{"compound": "monoclinic ordered Pt₂Ge₀.₅Si₀.₅", "space_group": "C2/m", "system": "neutral Ge-site vacancy, relative to the pure elements, supercell of 24 atoms", "method": "SevenNet-0 (machine-learned potential)", "remark": "doubtful", "defect formation enthalpy ΔH_f [eV]": 2.22}
{"compound": "orthorhombic Ga₄O₁₀SiSn", "space_group": "Amm2", "system": "substitutional N impurity at the O site (site 2 of 6), doped with 3.33% nitrogen", "method": "DFT-PBEsol", "lattice constant a [Å]": 9.986, "cell parameter along the b axis [Å]": 3.591, "lattice parameter c [Å]": 9.907, "average distance from the dopant site to its 3 nearest neighbors [Å]": 1.926, "change in average atomic volume [%]": 1.008}
{"compound": "trigonal S₃SeTaW", "space_group": "P3m1", "system": "substitutional Te impurity at the Se site (next to 3 W), 1 out of 6", "method": "rev-vdW-DF2", "energy of substitution [eV]": 0.83}
{"compound": "hexagonal ordered Si₀.₅Ge₀.₅", "space_group": "P6₃mc", "system": "neutral Ge-site vacancy (site 2 of 2), Ge-rich environment, 32 atoms per supercell", "method": "WC", "remark": "doubtful: it includes the strain energy of another functional's geometry", "defect formation enthalpy ΔH_f [eV]": 2.14}
{"compound": "rhombohedral NaSSbSe", "space_group": "R3m", "method": "DFT-PBE", "lowest zone-center optical phonon frequency (negative if imaginary) [1/cm]": 62.14}
{"compound": "rhombohedral AsIn₄NP₂", "space_group": "R3m", "system": "(11-20) surface plane, slab thickness = 4.0 Å", "method": "DFT-PBEsol", "electron affinity [eV]": 3.81}
{"compound": "tetradymite-type Bi₂Se₂Te", "measured": "Bi2Se2Te (alloy, R-3m): band gap 0.25 eV (ARPES at 10-80 K)", "method": "PBE+D3(BJ)", "calculated direct band gap [eV]": 0.524}
{"compound": "rhombohedral AlInPSb", "space_group": "R3m", "method": "PET-MAD-S 1.6 (machine-learned potential)", "ΔE_f [eV per atom]": -0.34}
{"compound": "orthorhombic BaO₃Ti", "space_group": "Amm2", "system": "substitutional vanadium impurity at the Ti site, 1 out of 6", "measured": "undoped BaO3Ti (perovskite, P4mm): band gap 3.3 eV (approximate)", "method": "DFT-PBE", "calculated largest energy gap near the Fermi level [eV]": 1.418, "calculated HOMO-LUMO energy gap ΔE_HL [eV]": 0.301}
{"compound": "rhombohedral Al₃As₃In₂P₂", "space_group": "R3m", "system": "(11-20) surface plane, slab thickness = 6.1 Å", "method": "PET-OMAD-S (machine-learned potential)", "surface energy [J/m²]": 0.74}
{"compound": "zincblende GaN", "system": "(110) surface plane, slab thickness = 6.4 Å", "measured": "GaN (P63mc): ionisation energy 7.5 eV (p-type; sum of electron affinity and band gap)", "method": "DFT-PBEsol", "ionization potential (IP) [eV]": 5.73}
{"compound": "tetrataenite (FeNi)", "system": "(110) surface plane, slab thickness = 7.0 Å", "method": "RPBE", "work function φ [eV]": 4.45}
{"compound": "monoclinic Al₂O₇Si₂", "space_group": "C2/c", "method": "DFT-r2SCAN", "calculated direct band gap [eV]": 6.076}
{"compound": "rhombohedral FeNi₄Pt₂", "space_group": "R-3m", "method": "EAM (force field)", "volume per atom [Å³ per atom]": 11.9}
{"compound": "FeB-type HfSi", "space_group": "Pnma", "system": "(100) surface plane, slab thickness = 13.7 Å", "method": "DFT-PBEsol", "DOS near E_F (about ±0.2 eV) [states/eV per atom]": 0.491}
{"compound": "monoclinic La₃O₆Y", "space_group": "Pm", "method": "SevenNet-l3i5+D3(BJ) (machine-learned potential)", "volume per atom [Å³ per atom]": 15.6}
{"compound": "ZnTe", "space_group": "F-43m", "system": "As substituting for Te, 1 in 16", "method": "DFT-r2SCAN", "energy of substitution [eV]": 1.22}
{"compound": "TiTaC2", "space_group": "R-3m", "system": "Zr substituting for Ta, 1 in 7", "method": "DFT-PBEsol", "DOS near E_F (about ±0.4 eV) [states/eV per atom]": 0.279}
{"compound": "monoclinic In₆SSe₅", "space_group": "Cm", "method": "PBE+D3(BJ)", "lattice constant a [Å]": 11.84, "cell parameter along the b axis [Å]": 4.111, "lattice parameter c [Å]": 13.43, "crystal density [g cm⁻³]": 6.062, "mean nearest-neighbor separation [Å]": 2.661, "cell angle beta (conventional cell) [deg]": 110.8}
{"compound": "tetragonal HfO₆RuSr₂", "space_group": "I4/m", "system": "(100) surface plane, slab thickness = 11.4 Å", "method": "DFT-PBE", "DOS near E_F (about ±0.2 eV) [states/eV per atom]": 0.211, "spin polarization around the Fermi energy [%]": -99.58}
{"compound": "rhombohedral ordered Ge₀.₁₂₅Si₀.₈₇₅", "space_group": "R3", "system": "substitutional As impurity at the Si site (site 1 of 3), in-plane biaxial strain of -1.5%, (0001) orientation (pseudocubic {111}), 1-in-28 substitution", "method": "rSCAN", "remark": "doubtful: it includes the strain energy of another functional's geometry", "energy of substitution [eV]": 0.12}
{"compound": "orthorhombic BCoRe", "space_group": "Pnma", "system": "(100) surface plane, slab thickness = 5.6 Å", "method": "DFT-PBEsol", "mean nearest-neighbor separation [Å]": 2.092, "height difference between the highest and lowest nuclei in the film [Å]": 4.942, "minimum interatomic distance [Å]": 1.964}
{"compound": "gamma-Ge3N4", "space_group": "Fd-3m", "system": "C substituting for N, 3.12% C", "method": "DFT-PBEsol", "calculated largest energy gap near the Fermi level [eV]": 1.582, "calculated HOMO-LUMO energy gap ΔE_HL [eV]": 0.000}
{"compound": "cubic Cu", "space_group": "Fm-3m", "system": "(001) surface plane, slab thickness = 14.3 Å", "measured": "Cu (fcc, Fm-3m): mean surface energy 1.7 J/m²", "method": "DFT-r2SCAN", "surface energy [J/m²]": 1.76}
{"compound": "tetragonal AlBiW", "space_group": "I4mm", "system": "(100) surface plane, slab thickness = 3.5 Å", "method": "DFT-PBE", "mean nearest-neighbor separation [Å]": 2.789, "height difference between the highest and lowest nuclei in the film [Å]": 2.904, "minimum interatomic distance [Å]": 2.740}
{"compound": "orthorhombic Ge₃SiSn₂", "space_group": "Imm2", "system": "(100) surface plane, H-terminated 8.3 Å slab", "method": "PBE+rVV10L", "calculated direct band gap [eV]": 0.444}
{"compound": "rhombohedral ordered Ge₀.₁Si₀.₉", "space_group": "R3m", "system": "substitutional P impurity at the Si site (site 9 of 9), doped with 3.7% phosphorus", "method": "DFT-PBEsol", "calculated largest energy gap near the Fermi level [eV]": 0.437, "calculated HOMO-LUMO energy gap ΔE_HL [eV]": 0.000}
{"compound": "monoclinic S₅Se₃Sn₂Zr₂", "space_group": "Pm", "system": "2D slab, 1L", "method": "DFT (LDA)", "remark": "doubtful", "work function φ [eV]": 6.21}
{"compound": "IrAuIn4", "space_group": "R-3m", "system": "(11-20) surface, 4.6 Å film", "method": "DFT-PBE", "DOS near E_F (about ±0.2 eV) [states/eV per atom]": 0.556}
{"compound": "monoclinic AsBe₂P₃Si₂", "space_group": "Pm", "method": "rVV10", "DOS near E_F (about ±0.4 eV) [states/eV per atom]": 0.070}
{"compound": "IrCoGeSi", "space_group": "P21", "system": "(001) surface, 4.8 Å film", "method": "DFT-PBE", "work function φ [eV]": 4.65}
{"compound": "orthorhombic PdPtSi₂", "space_group": "Pmc2₁", "system": "(010) surface plane, slab thickness = 12.0 Å", "method": "PET-OMat-S (machine-learned potential)", "surface energy [J/m²]": 1.76}